Computed values

Ge2SSe (space group Cm), (010) surface, 9.6 Å film | LDA | ionization energy 5.07 eV; vs experiment: Ge2SSe (alloy, Pnma): ionisation energy 5.6 eV (XPS)
alpha-cristobalite SiO$_2$ (space group P4$_1$2$_1$2, No. 92), neutral O-site vacancy (V$_{O}$), in the oxygen-rich limit, using a cell of 24 atoms | PBEsol | defect formation energy 5.21 eV
ordered Mg$_{0.75}$Zn$_{0.25}$S (space group P$\bar{4}$3m, No. 215) | LDA | energy of formation -1.29 eV/atom
GeSb$_2$Se$_2$Te$_2$ (space group R3m, No. 160) | SevenNet-l3i5 (machine-learned potential) (remark: doubtful: it includes the strain energy of another functional's geometry) | energy of formation -0.15 eV/atom